Calculated properties

Mn2ZrO6 (P-31m, #162), on the lattice of TiMn2O6 | SevenNet-0 (machine-learned potential) | lowest ω_opt(Γ) (< 0 if imaginary) 80.76 cm-1
AgYSrSe3 (Cmcm, #63) | PET-OMAD-S (machine-learned potential) | lowest ω_opt(Γ) (< 0 if imaginary) 40.39 cm-1
Mo3AsP2 (P-6m2, #187), on the lattice of Ta3AsP2 | HSE | DOS near E_F (about ±0.2 eV) 0.357 states/eV per atom
Sr2TiRuO6 (I4/m), at 10 GPa | GGA-PBEsol | volume 11.3 Å³ per atom
CaZnAsCl (R-3m) | rVV10 | bulk modulus B_0 36 GPa
BeHgS2 (Cm) | M06-2X | calculated band-gap energy 4.62 eV
In3AgAs2Se2 (P-4m2, #115) | HSE | volume 28.4 Å³ per atom
Rb2ZnF4 (I4/mmm), on the lattice of Rb2CdF4 | GGA-PBEsol (remark: without LO-TO splitting) | highest phonon wavenumber at q = 0 (without LO–TO splitting) 413 cm-1
TiSiO4 (I41/amd) | r²SCAN | calculated band-gap energy 3.11 eV
ordered HfTe0.75Se0.25 (C2, #5) | RPA@r2SCAN | formation energy from the elements -0.83 eV per atom
ordered Sn0.5Si0.5PbO4 (P2/m, #10) | GGA-PBEsol | bulk modulus B_0 173 GPa
In3AgP2Se2 (P-4m2, #115) | LDA | formation energy from the elements -0.26 eV per atom
RhZr2 (I4/mcm) | r²SCAN | volume 19.9 Å³ per atom
lithium indium telluride (P-3m1, #164) | GGA-PBEsol | elastic stiffness c44 11.04 GPa | Poisson's ratio from the Hill-averaged bulk and shear moduli 0.316 | longitudinal wave speed c_L in a polycrystal 3.056 km/s | polycrystalline transverse sound velocity 1.584 km/s | Debye temperature from elastic constants 177.8 K
LaBi2O4I (P4/mmm) | MACE-MPA-0 (machine-learned potential) | volume 19.9 Å³ per atom; vs measured: volume = 19.32 Å³/atom (diffraction)
LiNaCsP (R3m, #160) | HSE | volume 30.6 Å³ per atom
Cu4ZrTe4 (I-42m) | r2SCAN+SOC | electron band mass 0.63 mₑ
BTO (P21/m, #11) | GGA-PBEsol (remark: without LO-TO splitting) | highest phonon wavenumber at q = 0 (without LO–TO splitting) 813 cm-1; vs measured: BaTiO3 (tetragonal perovskite, P4mm): highest zone-centre phonon = 520 cm⁻¹ (powder, 300 K, Raman spectroscopy)
LuYLi6As4 (C2/m, #12), +1% biaxial strain in the (100) plane | r²SCAN | lowest ω_opt(Γ) (< 0 if imaginary) 81.86 cm-1
diindium pentatelluride (I4/m, #87) | r²SCAN | elastic stiffness c13 7.98 GPa | elastic stiffness c33 54.45 GPa | elastic stiffness c44 11.51 GPa | Poisson's ratio from the Hill-averaged bulk and shear moduli 0.172 | longitudinal wave speed c_L in a polycrystal 2.499 km/s | polycrystalline transverse sound velocity 1.573 km/s
Au2BaSiTe3Se (P1, #1), +1.6% uniaxial strain along [100] | evGW0@r2SCAN | calculated band-gap energy 1.73 eV
Au4Pd4Ge (I4/mmm, #139) | r2SCAN+rVV10 | formation energy from the elements -0.12 eV per atom
VAu3Te4 (P-43m, #215) | LDA | volume 28.3 Å³ per atom
IrCuY2 (P4/mmm, #123) | GGA-PBEsol | DOS near E_F (about ±0.4 eV) 0.606 states/eV per atom | polycrystalline shear modulus in the Voigt-Reuss-Hill approximation 42.82 GPa | Hill Young's modulus E_H 113.7 GPa | highest zone-center phonon frequency of the computed cell 194.8 cm-1 | alloy formation enthalpy from the Pm-3m parent compounds YIr and YCu -39.36 meV/atom | Poisson's ratio from the Hill-averaged bulk and shear moduli 0.328
Bi4As2Se3S (Cm) | MACE-MPA-0 (machine-learned potential) | formation energy from the elements -0.24 eV per atom
Zr3Mo (Imma) | HSE | calculated band-gap energy 0.00 eV
InCu2Au (Pmmm, #47), on the lattice of AuAg2In | HSE | DOS near E_F (about ±0.2 eV) 0.260 states/eV per atom | Fermi-surface average of v_F 13.28 10⁵ m/s
thallium(I) hexafluorophosphate (R-3m, #166), -0.8% biaxial strain in the (0001) plane | optB88-vdW | E_strained − E_unstrained 0.479 meV/atom | half-trace of the in-plane stress tensor (compression negative) -0.552 GPa
Hf2N2S (Immm), -2.4% uniaxial strain along [010] | HSE06+BSE | electron–hole binding energy of the lowest direct excitonic state 0.249 eV | lowest bright exciton energy 2.948 eV | 589 nm refractive index with excitonic contributions included 2.873
ordered Al1.5Ga0.5O3 (Pc, #7), +1% uniaxial strain along [010] | GGA-PBEsol | volume 8.7 Å³ per atom
AlN (Fm-3m), -1.5% biaxial strain in the (111) plane | r²SCAN | volume 8.0 Å³ per atom; vs measured: unstrained AlN (P63mc): volume = 10.43 Å³/atom (diffraction)
La4Te3SeCl4 (Fmm2) | r²SCAN (remark: doubtful: it includes the strain energy of another functional's geometry) | formation energy from the elements -2.26 eV per atom